Calculations on CsNiCl3 [Pm-3m] with DFT-PBE yield a volume of 24 A^3/atom. Experimentally, CsNiCl3 (P63/mmc) has a volume of 25.93 Å³/atom (100 K, diffraction). With HSEsol, we obtain for Fr2NaSbCl6 [Fm-3m] a heat of formation of -1.6 eV atom⁻¹. With DFT-HSE06, we obtain for cubic Cs₂SnBr₆ a calculated lowest direct bandgap of 2.17 eV. With r2SCAN+rVV10, we obtain for Pr₂O₂Te [No. 139] a volume of 22 A^3/atom. Experimentally, Pr2O2Te (I4/mmm) has a volume of 21.16 Å³/atom (diffraction). Calculations on Cs₂HgCl₄ [No. 139] with DD-r2SCANH with spin-orbit coupling yield a lowest direct band-to-band transition energy minus band gap in DD-r2SCANH of 1.39 eV. With DFT-r2SCAN, we obtain for CoFe₂Se₄ [No. 50] a volume of 24 A^3/atom. With DFT-r2SCAN, we obtain for ZrIrSn [No. 190] a density ρ of 11.59 g/cm³, a cohesive energy per atom of 6.19 eV atom⁻¹ and an electronic density of states at the Fermi level N(EF) of 0.423 per eV per atom. Calculations on Sr(OCN)₂ [No. 43] with DFT-PBE yield a volume of 15 A^3/atom. Calculations on WMn₂Co₄Ge [No. 141] with DFT-r2SCAN yield a volume of 12 A^3/atom. Calculations on FeBe₃ [No. 139] with DFT-r2SCAN yield a largest site-resolved magnetic moment of 1.77 μB, a magnetic polarization J of 0.00 T, a magnitude of the spin polarization at the Fermi level of 0.0 % and an energy advantage of parallel spin alignment over the best alternative arrangement of -64 meV per magnetic atom. Calculations on Cs₃SnF₅ [No. 8] with DFT-r2SCAN yield a heat of formation of -2.8 eV atom⁻¹. With r2SCAN+D4, we obtain for LaAcSeS2 [Pnma] a density ρ of 6.21 g/cm³ and an energy relative to the most stable decomposition products of -9 meV/atom. With r2SCAN+rVV10, we obtain for K₂ReI₆ [No. 225] a density ρ of 4.86 g/cm³ and a cohesive energy per atom of 2.84 eV atom⁻¹. With r2SCANh, we obtain for MnTiI5 [C2/m] a r2SCANh band gap of 1.85 eV and a minimum direct gap minus fundamental gap from r2SCANh of 0.00 eV. Calculations on KMnF₄ [No. 148] with DFT-r2SCAN yield a heat of formation of -3.0 eV atom⁻¹. With DFT-HSE06, we obtain for BaSrScSbO₆ [No. 82] a calculated lowest direct bandgap of 5.65 eV, a density ρ of 6.04 g/cm³ and an energy relative to the most stable decomposition products of 11 meV/atom. With DFT-r2SCAN, we obtain for TaCo₃ [No. 166] a density ρ of 12.54 g/cm³, an energy relative to the most stable decomposition products of 21 meV/atom, a cohesive energy per atom of 5.62 eV atom⁻¹ and an electronic density of states at the Fermi level N(EF) of 0.75 per eV per atom. When TaCo3 (α, Cu3Au type, Pm-3m) is measured, the density is 12.25 g/cm³ (X-ray density, metastable phase, X-ray diffraction). With DFT-r2SCAN, we obtain for LaAgSi [P-6m2] a heat of formation of -0.6 eV atom⁻¹. With DFT-r2SCAN, we obtain for wolframite-type MnReO₄ a total magnetic moment per atom of 0.7 Bohr magnetons per atom. Calculations on CaMnPH [P4/nmm] with r2SCAN+rVV10 yield a total magnetic moment per atom of 0.0 Bohr magnetons per atom. With DFT-r2SCAN, we obtain for KSnO₂F [No. 123] a density ρ of 5.04 g/cm³, an energy relative to the most stable decomposition products of 173 meV/atom and a cohesive energy per atom of 4.25 eV atom⁻¹. Calculations on BaHfF6 [Cmme] with DFT-PBE yield a calculated lowest direct bandgap of 7.23 eV. With r2SCAN+rVV10, we obtain for Na₂PdC₂ [No. 70] a density ρ of 3.30 g/cm³, an energy relative to the most stable decomposition products of 98 meV/atom and a cohesive energy per atom of 4.37 eV atom⁻¹. Calculations on LiSr₂Ag [No. 225] with DFT-r2SCAN yield a total magnetic moment per atom of 0.0 Bohr magnetons per atom. With r2SCAN+rVV10, we obtain for La2I5Br [Pm] a density ρ of 5.42 g/cm³, an energy relative to the most stable decomposition products of 19 meV/atom and a cohesive energy per atom of 3.99 eV atom⁻¹. With r2SCAN+U, we obtain for SrMoO₃ [No. 2] a calculated bandgap of 1.0 eV. With r2SCAN+U, we obtain for Cs₄Ni₃F₁₀ [No. 64] a calculated lowest direct bandgap of 5.13 eV. Calculations on PdPtS₂ [No. 47] with HSEsol yield a volume of 18 A^3/atom. With DFT-r2SCAN, we obtain for Ca₂RhNbO₆ [No. 14] a volume of 12 A^3/atom. Calculations on Pb₂FeNbO₆ [No. 38] with r2SCAN+U yield a density ρ of 8.32 g/cm³ and an energy relative to the most stable decomposition products of 15 meV/atom. Experimentally, PbNb0.5Fe0.5O3 (alloy, rhombohedral perovskite, R3m) has a density of 8.47 g/cm³ (ceramic, 298 K, X-ray density, X-ray diffraction). Calculations on Cs₃Fe₂Br₉ [No. 194] with r2SCAN+rVV10 yield a largest site-resolved magnetic moment of 3.89 μB, a magnetic polarization J of 0.00 T and an energy advantage of parallel spin alignment over the best alternative arrangement of -8 meV per magnetic atom. With DFT-r2SCAN, we obtain for LaCu₂Si₂ [No. 139] a heat of formation of -0.6 eV atom⁻¹.